DFT results

* gallium nitride (GaN) [P63/mmc]: hybrid DFT (HSE06) calculated min. direct gap 2.870 eV [measured: GaN (P63mc): band gap = 3.5 eV (bulk)]
* FeCo7 [Fmmm], -2% biaxial strain in the (010) plane: EAM (force field) E(ε) − E(0) 3.847 meV per atom, average in-plane stress (tensile positive) -3.222 GPa
* GeSn2ZnO4 [P4/nmm]: rVV10 softest optical mode frequency at q = 0 (negative if unstable) -110.2 cm^-1
* Hf2WTiO8 [Pm], -2.4% biaxial strain in the (001) plane: PET-OMat-S (machine-learned potential) average volume per atom 11.9 Å^3/atom
* Ga5Al3Se6S2 [P3m1], +2% biaxial strain in the (0001) plane, other dimensions held: PBE+D3(BJ) average electron effective mass 0.19 m₀
* spinel tin nitride: DFT-PBE theoretical density 7.180 g/cc, mean nearest-neighbour distance 2.145 Å, unit-cell edge length a 9.136 Å, min. NN distance for Sn 2.122 Å [measured: density = 7.42 g/cm³ (γ, spinel), a = 9.014 Å (powder X-ray diffraction)]
* rock-salt cesium bromide [Fm-3m]: DFT (r2SCAN) (remark: without LO-TO splitting) highest phonon wavenumber at q = 0 (without LO–TO splitting) 74 cm^-1 [measured: CsBr (Pm-3m): highest zone-centre phonon = 76.39 cm⁻¹ (measured phonon dispersion)]
* NbWSi4 [Amm2], +2.4% biaxial strain in the (010) plane, other dimensions held: DFT (r2SCAN) DOS within ~0.2 eV of EF 0.545 states/eV per atom, average in-plane stress (tensile positive) 9.332 GPa